When ordered Sr₀.₅Ca₀.₅PtGe₃ in Amm2, no. 38 is calculated with PBEsol, the density of states N(E) averaged over approximately EF ± 0.2 eV is 0.309 states/eV per atom, the Hill shear modulus is 32.16 GPa, the isotropic Young's modulus in the Voigt–Reuss–Hill (VRH) scheme is 86.34 GPa, the Poisson's ratio (Voigt–Reuss–Hill average) is 0.342, the polycrystalline P-wave velocity is 4.107 km/s and the transverse acoustic velocity vT in polycrystalline form is 2.011 km/s.

When ordered Rb₀.₅K₀.₅BrF in Cmcm, no. 63 ((100) biaxial strain, ε = +3%) is calculated with r2SCAN (remark: without LO-TO splitting), the highest-frequency Γ mode without LO–TO splitting is 274 cm-1.

We ran r2SCAN on Co2Zn2Ge in P-3m1 and found that its density of states N(E) averaged over approximately EF ± 0.2 eV is 0.570 states/eV per atom, its directionally averaged bare plasma frequency is 4.418 eV, its basal-plane Drude plasma energy ħω_p is 5.018 eV, its intraband plasma frequency ωp (E ∥ c) is 2.862 eV, its mean ρ0 × λ over crystal directions is 12.89 10⁻¹⁶ Ω m² and its ab-plane ρ × λ is 10.18 10⁻¹⁶ Ω m².

When SrAuPtSi₂ in I4̄m2, no. 119 is calculated with PET-OMAD-S (machine-learned potential), the Hill shear modulus is 46.92 GPa, the isotropic Young's modulus in the Voigt–Reuss–Hill (VRH) scheme is 122.3 GPa, the elastic stiffness constant C11 is 174.7 GPa, the elastic stiffness constant C12 is 50.13 GPa, the elastic stiffness constant C13 is 80.82 GPa and the elastic stiffness constant C33 is 165.3 GPa.

When Nb₂Se in P4/nmm, no. 129 is calculated with BEEF-vdW, the mean atomic volume is 19.8 Å^3/atom. Experimentally, Nb2Se (C2/m) has a volume of 18.51 Å³/atom (diffraction).

When SnHg₃Se₂Te₂ in Fmm2, no. 42 is calculated with HSE06, the calculated electronic band gap is 0.00 eV.

When CuC₄N₂H₄Cl₂ in C2/m, no. 12 (under an applied pressure of 1.5 GPa) is calculated with r²SCAN+D3(BJ), the lattice parameter a is 11.58 angstrom, the b-axis length is 6.764 angstrom, the lattice parameter c is 3.575 angstrom, the calculated density is 2.567 g/cm3, the ⟨dNN⟩ is 1.373 angstrom and the shortest N–neighbor distance in the first coordination shell is 1.334 angstrom. Measurements on CuC4N2H4Cl2 (C2/m) find a = 11.971, b = 6.849, c = 3.701 Å (single crystal, single-crystal X-ray diffraction, on the paper's own axes).

When Ni₄ZnSb in C2/m, no. 12 is calculated with PBEsol, the bulk elastic modulus is 181 GPa.

When InGa₄BP₆ in P3m1, no. 156 is calculated with PBEsol, the Debye temperature (elastic) is 421.7 K.

We ran r²SCAN+D3(BJ) on V₂Al in I4/mmm, no. 139 and found that its mean atomic volume is 13.8 Å^3/atom.

We ran PET-OMat-S+D3(BJ) (machine-learned potential) on Mg2GeO4 in P-3m1 and found that its elastic stiffness constant C44 is 66.96 GPa, its maximum zone-centre phonon frequency ω_max of the modelled cell is 774.4 cm-1, its Poisson's ratio (Voigt–Reuss–Hill average) is 0.264, its polycrystalline P-wave velocity is 7.093 km/s, its transverse acoustic velocity vT in polycrystalline form is 4.016 km/s and its Debye temperature (elastic) is 596.5 K. Measurements on Mg2GeO4 (olivine structure, Pnma) find a longitudinal speed of sound of 7.31 km/s (polycrystal, bulk density 4.038 g/cm3) and a transverse speed of sound of 4.16 km/s (polycrystal, bulk density 4.038 g/cm3).

We ran HSE06+D3 on SrCaI4 in P2/m and found that its calculated electronic band gap is 4.70 eV.

When half-Heusler LiZnAs (+2% strain applied along the [110] axis) is calculated with SCAN+rVV10, the calculated electronic band gap is 1.02 eV. When unstrained LiZnAs (F-43m) is measured, the band gap is 1.51 eV (300 K, optical absorption edge).

When Ba₂Zn₂O₂SeTe in P3m1, no. 156 is calculated with SevenNet-0 (machine-learned potential), the formation energy per atom is -1.70 eV/atom.

When CsCd₄P₂As in P4/mmm, no. 123 (at the lattice parameters of CsMg₄P₂As) is calculated with r²SCANh, the calculated electronic band gap is 1.22 eV.

We ran PBEsol on ordered Rb₀.₅Na₀.₅MgAs in P4mm, no. 99 and found that its elastic stiffness constant C13 is 14.69 GPa, its elastic stiffness constant C33 is 22.43 GPa, its elastic stiffness constant C44 is 9.34 GPa, its Poisson's ratio (Voigt–Reuss–Hill average) is 0.244, its polycrystalline P-wave velocity is 3.623 km/s and its transverse acoustic velocity vT in polycrystalline form is 2.108 km/s.